DFT results

2H-SiC, at a pressure of 4 GPa by PBEsol -> volume 10.2 Å³ per atom; vs experimental value: SiC (P63mc) at ambient pressure: volume = 10.34 Å³/atom (diffraction)
TiAgRu2 (space group I-4m2) by PBEsol -> volume 14.4 Å³ per atom